| Formula | Space group | System | experimental value | Functional | Remark | Result |
|---|---|---|---|---|---|---|
| Ti2GeO3 | P4/mmm | - | - | r²SCAN+U | the magnetic order is undecided | largest atomic magnetic moment 0.12 μB; saturation magnetization 0.00 T; magnitude of the spin polarization at the Fermi level 0.00 %; min(E_non-FM) − EFM -2 meV per magnetic atom |
| LuZrO₃F | No. 166 | - | - | DD-r²SCANH with spin-orbit coupling | - | calculated band-gap energy 6.64 eV |
| Be₂CON₂ | No. 26 | - | - | hybrid DFT (HSE06) | - | calculated Eg^dir 3.38 eV |
| Sr₂ZnGeS₅ | No. 61 | - | - | DFT (r2SCAN) | - | theoretical density 3.70 g/cc; formation energy with respect to competing phases 14 meV/atom; crystal binding energy relative to isolated atoms 4.11 eV per atom |
| Cu₂SnPS₄F | No. 4 | - | - | r²SCAN+rVV10 | - | magnetic moment 0.00 μ_B/atom |
| Pd₅As₃ | No. 217 | - | - | r²SCAN+rVV10 | - | theoretical density 9.18 g/cc; formation energy with respect to competing phases 128 meV/atom; crystal binding energy relative to isolated atoms 4.18 eV per atom; D(EF) 0.44 per eV per atom |
| ScW2Re2C4 | P63mc | - | - | DFT (r2SCAN) | - | magnetic moment 0.00 μ_B/atom |
| Ge2WO7 | P21/c | - | - | r²SCAN+rVV10 | - | ΔEf -2.02 eV per atom |
| MgBe₈P₆ | No. 13 | - | - | DFT (r2SCAN) | - | magnetic moment 0.00 μ_B/atom |
| ScIn₃S₆ | No. 156 | - | - | r²SCAN+rVV10 | - | ΔEf -1.12 eV per atom |
| LiMnPO₄ | No. 62 | - | density 3.5 g/cm³ (lithiophilite) | r²SCAN+U | - | theoretical density 3.46 g/cc; formation energy with respect to competing phases -14 meV/atom |
| HfTi7MnB18 | P6mm | - | - | DFT (r2SCAN) | - | average volume per atom 8.6 Å³/atom |
| CaMg9V5O15 | Cm | - | - | r²SCAN+U | - | ΔEf -2.73 eV per atom |
| (0001)-oriented Ti₄Al₂N surface | No. 164 | - | - | DFT (r2SCAN) | - | surface energy σ 1.92 J/m² |
| Mg2CrWO6 | P1 | - | - | r²SCAN+U | - | shear modulus of elasticity 100 GPa; modulus of elasticity in tension 257 GPa |
| Ta2MoN5 | Immm | - | - | DFT (r2SCAN) | - | theoretical density 9.31 g/cc; formation energy with respect to competing phases 231 meV/atom; crystal binding energy relative to isolated atoms 6.47 eV per atom; D(EF) 0.14 per eV per atom |
| Ba₃LaMo₃O₁₂ | No. 2 | - | - | r²SCAN+U | - | theoretical density 6.48 g/cc; formation energy with respect to competing phases 24 meV/atom |
| LiScNb₂Fe₄P₄ | No. 51 | - | - | DFT (r2SCAN) | - | calculated band-gap energy 0.00 eV |
| Ta2O5 | I41/amd | - | Ta2O5 (Amm2): band gap 4.0 eV (powder, diffuse reflectance) | r²SCAN+U+rVV10 | - | calculated band-gap energy 2.81 eV |
| (111)-oriented chalcopyrite ZnSnN₂ surface | - | - | - | r²SCAN+rVV10 | may be polar | surface energy σ 1.89 J/m² |
| Li2V3AlC28S8 | R-3 | - | - | DFT (r2SCAN) | - | K0 92 GPa |
| In12P10S3 | R3 | (52-70) surface | - | r²SCAN+rVV10 | may be polar | surface energy σ 0.85 J/m² |
| Na₃SrCrW₂ReO₁₂ | No. 1 | - | - | r²SCAN+U | - | largest atomic magnetic moment 2.34 μB; saturation magnetization 0.00 T; min(E_non-FM) − EFM -110 meV per magnetic atom |
| perovskite BaZrS3 | Pnma | element: Ba | - | r²SCAN, harmonic | - | RMS displacement of Ba along one axis at 298 K (r2SCAN) 0.121 Å |